Simulation summary

r2SCAN meta-GGA gives monoclinic Lu4Sr2Si9CN16 in Cm, monoclinic (spin-unpolarized) a computed Eg (direct) of 3.00 eV.
r2SCANh predicts that orthorhombic SnAl2O4 in Ama2, orthorhombic has a computed Eg (direct) of 4.73 eV, a computed electronic band gap Eg with SOC included of 4.68 eV, a ρ_calc of 4.02 g/cm^3 and an E_compound − E_competing phases of 93 meV atom⁻¹.
HSE06 hybrid DFT gives trigonal Mo4W4Al2Mg7N18H2 in P-3m1, trigonal a computed Eg (direct) of 0.77 eV and a computed electronic band gap Eg with SOC included of 0.77 eV.
HSE06 hybrid DFT predicts that orthorhombic TiRaO3 in Pbcm, orthorhombic has a computed Eg (direct) of 5.64 eV, a computed electronic band gap Eg with SOC included of 5.55 eV, a ρ_calc of 6.29 g/cm^3 and an E_compound − E_competing phases of 31 meV atom⁻¹.
HSE06 hybrid DFT predicts that orthorhombic CaTl2Se2 in Ibam, orthorhombic has a computed Eg (direct) of 1.72 eV and a computed electronic band gap Eg with SOC included of 1.51 eV.
HSE06+D3 predicts that tetragonal BeMgTe2 in I-42d, tetragonal has a computed Eg (direct) of 2.69 eV, a computed electronic band gap Eg with SOC included of 2.41 eV, a ρ_calc of 4.59 g/cm^3 and an E_compound − E_competing phases of 70 meV atom⁻¹.
HSE06 hybrid DFT predicts that NaVO3 in Pbcn has a computed Eg (direct) of 4.88 eV. Experimentally, NaVO3 (C2/c) has a band gap of 3.1 eV (powder, 295 K, diffuse reflectance).
HSE06 hybrid DFT predicts that monoclinic Mo3HfCl10 in C2/m, monoclinic has a computed Eg (direct) of 3.93 eV.